Computed values

Q: What does r²SCAN give for tetragonal TiRh (101)?
A: The surface energy is 1.76 J m-2.

Task: estimate the r2SCAN+rVV10 result for BaCdS2 (Pnma).
Answer: V/N 26.3 Å3/atom
Experiment gives it a volume of 26.38 Å³/atom (diffraction).

Q: What does r²SCAN give for Nb2OsB2 (111) (P4/mnc)?
A: The surface energy is 3.06 J m-2.

Task: estimate the QSGW with the vertex result for hexagonal tungsten bronze-type AlF3.
Answer: bandgap E_g (QSGW + vertex) 15.40 eV and E_g^dir (QSGW + vertex) 15.40 eV
Measurements on AlF3 (R-3c) find a band gap of 11.0 eV (approximate value).

Task: estimate the PBEsol result for CrC (Fm-3m).
Answer: bulk modulus K 304 GPa

Task: estimate the r²SCAN result for Sc3InS6 (R3).
Answer: V/N 21.5 Å3/atom

Q: What does r²SCAN give for Ca2AgAu2 (Immm)?
A: The formation energy from the elements is -0.67 eV atom⁻¹.

Q: What does r²SCAN give for CaYCuAs2 (11-20) (P6_3mc)?
A: The surface energy is 1.01 J m-2.

Task: estimate the the study of adsorption in HSE06 (starting from r2SCAN's structures) result for HfNb3 (010) (Immm).
Answer: E_ads(O) from HSE06 -2.948 eV

Task: estimate the r²SCAN result for Bi15ScZr8O40 (P1).
Answer: smallest principal value of the conduction-band effective mass tensor 0.53 mₑ, effective electron mass m_n* in the direction of largest mass 0.66 mₑ, energy separation to the next conduction band at the CBM 0.47 eV, minimum energy separation to the next conduction band for states near the CBM 0.08 eV, energy separation between the CBM and the opposite-spin conduction band edge 0.00 eV and smallest principal effective mass of holes 0.78 mₑ

Q: What does r2SCAN+rVV10 give for KAlSb4 (Pnma)?
A: The density is 4.66 g/cm^3, the decomposition energy ΔE_d (compound minus competing phases) is -20 meV per atom and the cohesive energy of the solid is 2.95 eV atom⁻¹.

Q: What does r2SCAN+rVV10 give for KCu3Te2 (C2/m)?
A: The density is 5.89 g/cm^3, the decomposition energy ΔE_d (compound minus competing phases) is 26 meV per atom and the cohesive energy of the solid is 3.43 eV atom⁻¹.